DFT results

Q: What does r²SCAN give for a neutral missing oxygen atom (v_O) in Na2GeTeO6 (R3, rhombohedral)?
A: The change in total supercell magnetisation on introducing a vacancy is 0.00 Bohr magnetons.

Task: estimate the GGA-PBEsol result for cubic perovskite BaNbO3.
Answer: theoretical density 6.84 g/cm3, ΔE vs. competing phases -22 meV atom⁻¹ and total density of states (TDOS) at E_F 0.24 per eV per atom

Q: What does r²SCAN give for a (110)-oriented Ti2CrRh surface (P4/mmm, tetragonal)?
A: The OH adsorption energy using the regularized-restored SCAN (r²SCAN) functional is -2.48 eV, the E_ads(Cl) from r2SCAN is -2.71 eV and the r2SCAN adsorption energy of Cl relative to that of OH is -0.223 eV.

Task: estimate the r²SCAN result for Li3LaPt2 (C2/m, monoclinic).
Answer: net magnetization 0.00 μB/atom

Q: What does r²SCAN give for Sc2GeTe4 (C2/m, monoclinic)?
A: The r2SCAN-calculated ε_inf is 14.71.

Task: estimate the r2SCAN+rVV10 result for C40 VSi2 (P6422) (remark: the magnetic order is undecided).
Answer: maximum local moment m_max 0.17 Bohr magnetons, saturation magnetisation μ_0M_s 0.06 T, absolute spin polarisation at the Fermi level 16 % and energy by which FM order is favored over the best competing order 1 meV per magnetic atom

Task: estimate the DD-RSH-CAM with spin-orbit coupling result for RbUO3Br (P21/m, monoclinic).
Answer: calculated excess of the smallest direct bandgap over the fundamental bandgap at the DD-RSH-CAM level 0.02 eV

Task: estimate the r²SCAN result for a (101)-oriented Sc16MgAl47 surface (I4/mmm, tetragonal).
Answer: E_surf 1.35 J m⁻²

When LiNbO2 (P63/mmc) is measured, the volume is 9.66 Å³/atom (diffraction).
Task: estimate the r²SCAN result for layered LiNbO2.
Answer: volume per atom 9.5 Å^3/atom

Task: estimate the r²SCAN result for Hf4S (P2/c).
Answer: calculated electronic band gap 0.00 eV

Task: estimate the r²SCAN result for ordered Mg0.8Hg0.2S (I-4, tetragonal).
Answer: electron DOS mass 0.32 m_0, hole density-of-states effective mass 5.31 m_0, minimum interband spacing to the next-higher band over near-edge electron states 2.50 eV, electron effective mass in the lightest direction 0.33 m_0, m*_e along the heaviest axis 0.34 m_0 and splitting between the spin-up and spin-down conduction band minima 0.00 eV

Task: estimate the r²SCAN result for a (111)-oriented fcc Co surface (remark: on (111)).
Answer: r2SCAN activation energy for H2 dissociation from the gas phase 0.05 eV, E_TS(H2 dissociation, r²SCAN) 0.05 eV and r2SCAN energy of H2 fragments coadsorbed on neighboring sites -1.26 eV